rhombohedral NbZrCN [R3m] / DFT-r2SCAN / electronic density of states near the Fermi level (within about 0.2 eV): 0.326 states/eV per atom / avg. Fermi velocity vF: 6.708 10⁵ m/s / ħω_p (directional average): 6.299 eV / in-plane Drude plasma frequency: 6.873 eV / Drude plasma energy ħω_p along the c axis: 4.953 eV / direction-averaged ρλ: 9.362 10⁻¹⁶ Ω m²
spinel Zn2SnO4 [Fd-3m] / PBEsol+U+SOC (remark: without LO-TO splitting) / ω_max(Γ): 684 cm^-1; vs measured: highest zone-centre phonon 667 cm⁻¹ (inverse spinel, ceramic, 300 K, Raman spectroscopy)
cubic FrAlO₂ [Fd-3m] / PET-MAD-S 1.6+D3(BJ) (machine-learned potential) / Voigt–Reuss–Hill shear modulus: 48.48 GPa / polycrystalline Young's modulus (Hill): 127.2 GPa / polycrystalline Poisson's ratio ν (Hill average): 0.312 / polycrystalline P-wave velocity: 5.127 km s⁻¹ / vt (polycrystal): 2.678 km s⁻¹ / ΘD (elastic): 344.8 K
cubic HfPtNiGa [F-43m] / DFT-PBEsol (remark: without LO-TO splitting) / ω_max(Γ): 163 cm^-1
SiGe13 [I-4m2] / DFT-r2SCAN / lowest zone-center optical phonon frequency (negative if imaginary): 52.85 cm^-1 / average lattice thermal conductivity at room temperature: 39.18 W m⁻¹ K⁻¹ / κ_lat ⊥ c at room temperature: 45.30 W m⁻¹ K⁻¹ / mean κ_lat of the monoisotopic crystal at room temperature: 43.94 W m⁻¹ K⁻¹
orthorhombic RbInSe [Cmcm], +2% uniaxial strain along [010] / DFT-PBEsol / V/N: 33.3 Å³/atom
hexagonal AlIn₂GaO₆ [P-6m2] / DFT-r2SCAN (remark: doubtful) / hole conductivity effective mass (directional harmonic mean): 1.907 m_0
trigonal BaLa₂O₃ [P-3m1] / AM05 / electronic density of states near the Fermi level (within about 0.2 eV): 0.348 states/eV per atom
Ta2W2Ti [C2/m] / DFT-HSE06 / calculated E_gap: 0.00 eV
TiO₂-II [Pbcn], +3.6% shear strain between [001] and [100] / DFT-r2SCAN / calculated smallest direct gap: 3.066 eV; vs measured: unstrained TiO2 (anatase, I41/amd): smallest direct gap 3.5 eV
orthorhombic Zr₃MoSi₂ [Cmmm] / mBEEF (remark: doubtful: it includes the strain energy of another functional's geometry) / formation energy: -0.48 eV per atom
orthorhombic InGaAsP [I2₁2₁2₁] / DFT-PBEsol / lowest zone-center optical phonon frequency (negative if imaginary): 65.60 cm^-1 / average lattice thermal conductivity at room temperature: 18.45 W m⁻¹ K⁻¹ / mean κ_lat of the monoisotopic crystal at room temperature: 18.55 W m⁻¹ K⁻¹
monoclinic Hg₃Zn₃Se₄Te₂ [Cm], at 0.5 GPa / Stillinger-Weber (force field) / lowest zone-center optical phonon frequency (negative if imaginary): 49.01 cm^-1
orthorhombic TiHfMoC₃ [Imm2] / DFT-PBEsol / lowest zone-center optical phonon frequency (negative if imaginary): 154.5 cm^-1
L11 PtCu [R-3m], +1.5% biaxial strain in the (11-20) plane / SCAN / electronic density of states near the Fermi level (within about 0.2 eV): 0.415 states/eV per atom / avg. Fermi velocity vF: 7.666 10⁵ m/s
hexagonal Cr₂ZnB [P6₃/mmc] / PET-OMat-S (machine-learned potential) / Voigt–Reuss–Hill shear modulus: 87.93 GPa / polycrystalline Young's modulus (Hill): 221.4 GPa / stiffness matrix element C11: 256.6 GPa / stiffness matrix element C12: 83.61 GPa / stiffness matrix element C13: 112.2 GPa / stiffness matrix element C33: 251.8 GPa
tetragonal Fe₂Co₂PtNi [P4/mmm] / DFT-PBEsol / electronic density of states near the Fermi level (within about 0.2 eV): 0.905 states/eV per atom / spin polarization P close to the Fermi level: -62.65 % / Voigt–Reuss–Hill shear modulus: 76.51 GPa / polycrystalline Young's modulus (Hill): 206.2 GPa / stiffness matrix element C11: 272.8 GPa / stiffness matrix element C12: 216.7 GPa
CoNi7 [Fm-3m] / PBEsol+SOC (remark: doubtful) / electronic density of states near the Fermi level (within about 0.2 eV): 1.594 states/eV per atom
trigonal MoTa₃Nb₂C₃ [P3m1] / DFT-PBEsol / V/N: 13.5 Å³/atom
orthorhombic W₂Ag [Fmmm] / DFT-PBEsol / formation energy: 0.41 eV per atom
orthorhombic HfZrTi₄ [Immm] / DFT-r2SCAN / V/N: 19.1 Å³/atom
monoclinic AlGaSb₂O₈ [P2], +1% biaxial strain in the (001) plane / DFT-PBEsol (remark: without LO-TO splitting) / ω_max(Γ): 747 cm^-1
tetragonal Ba₂MgS₂Br₂ [I4/mmm], -2% biaxial strain in the (100) plane / DFT-HSE06 / calculated E_gap: 3.48 eV
monoclinic Y₂AlGaO₆ [P2₁/c] / DFT-r2SCAN / formation energy: -3.32 eV per atom
tetragonal K₃InI₄ [I4/mmm], +1% uniaxial strain along [100] / DFT-HSE06 / calculated E_gap: 2.88 eV
triclinic Ca₂V₂O₇ [P-1], -1% biaxial strain in the (001) plane / DFT-PBEsol / V/N: 12.8 Å³/atom
rhombohedral PbMnF₆ [R-3] / DFT-PBEsol / net magnetic moment μ: 0.38 Bohr magnetons per atom
orthorhombic Rb₂LiBi [Cmcm] / PET-OMat-S (machine-learned potential) (remark: without LO-TO splitting) / ω_max(Γ): 392 cm^-1
stannite Cu₂HgGeTe₄ [I-42m] / vdW-DF-cx (remark: doubtful: it includes the strain energy of another functional's geometry) / formation energy: -0.04 eV per atom
rhombohedral Zn₂In₃GaO₈ [R-3m] / DFT-PBEsol / total (electronic + ionic) dielectric constant: 12.1
orthorhombic Sr₂HfS₄ [Pbam], +1% uniaxial strain along [010], other dimensions held / GW (G0W0@HSE06) / calculated E_gap: 2.99 eV
Ti3WAl2 [P4/mmm] / PBEsol+DMFT / largest paramagnetic-state d-shell local moment at long times: 0.255 Bohr magnetons / largest instantaneous d-electron local moment: 1.674 Bohr magnetons / quasiparticle mass enhancement factor m*/mb: 1.182